revTPSS gives Hf₆PbAs₂ in P3 a density of states within about 0.4 eV of the Fermi level of 0.520 states/eV per atom.

PET-MAD-S 1.6+D3(BJ) (machine-learned potential) gives C₄H₅N₃O₂ in P1 (at a pressure of 2 GPa) a volume of 8 Å³ per atom. When C4H5N3O2 (P1) at ambient pressure is measured, the volume is 9.69 Å³/atom (105 K, diffraction).